| formula | symmetry | case | theory | remark | V/N [A^3/atom] | experiment |
|---|---|---|---|---|---|---|
| Sc2Co3Ga | R-3m | -1% uniaxial strain along [1-100] | DFT (r2SCAN) | - | 13.8 | - |
| bismuth telluride (Bi2Te3) | C2/m, no. 12 | - | rVV10 | - | 36.2 | Bi2Te3 (R-3m): volume 33.95 Å³/atom (diffraction) |
| CaMgTl2BrCl5 | P1 | at 1 GPa | DFT-PBEsol | - | 25.9 | - |
| Au2HgSiS3Se | Cm, no. 8 | - | SevenNet-0 (machine-learned potential) | doubtful: it relaxed to a cell whose proportions differ from the given one's by over 8% | 24.7 | - |
| Li3BiS4 | I-42m | - | r2SCAN+SOC | - | 22.4 | - |
| ZnNiO2 | Pmmm | - | rigid-ion Morse (force field) | - | 9.1 | - |
| Nb2SnS3Se3 | P3m1, no. 156 | - | r2SCAN+D3(BJ) | - | 21.8 | - |
| Sn2GeSi2 | R-3m | - | PET-OMAD-S (machine-learned potential) | - | 25.8 | - |
| LiSbS | P21/m | - | MACE-MPA-0 (machine-learned potential) | - | 24.6 | - |
| intermetallic MoWAu10 | C2/m, no. 12 | - | DFT-PBEsol | - | 16.8 | - |
| Ga4SnSb2S | I-42m | - | DFT-PBEsol | - | 26.6 | - |
| intermetallic Zr2PdPt3Al2 | P3m1, no. 156 | - | r2SCAN+SOC | - | 17.1 | - |
| GeCl2 | Pnma, no. 62 | - | DFT (LDA) | - | 26.4 | - |
| bcc Ba | - | +1.5% (001) biaxial strain | PET-OMat-S (machine-learned potential) | - | 64.4 | unstrained Ba (Im-3m): volume 62.50 Å³/atom (5 K, diffraction) |
| SnGe7C2 | I-4m2, no. 119 | +1% (100) biaxial strain | DFT (r2SCAN) | - | 19.4 | - |
| barium hafnium oxide (Ba6HfO8) | Fm-3m, no. 225 | under an applied pressure of 2 GPa | DFT-PBEsol | - | 19.7 | - |